| compound | space group | measured | method | volume [Å³ per atom] |
|---|---|---|---|---|
| rhombohedral Fe3 O8 Zn2 | R-3m | - | r2SCAN+U | 10.8 |
| orthorhombic F3 Hf1 Nb1 | Pmmm | - | r2SCAN meta-GGA | 20.4 |
| grattarolaite (Fe3O3(PO4)) | - | volume 11.54 Å³/atom (diffraction) | GGA-PBE | 11.8 |
| hexagonal Au1 Ge1 Sc1 | P63mc | volume 18.34 Å³/atom (diffraction) | GGA-PBE | 19.0 |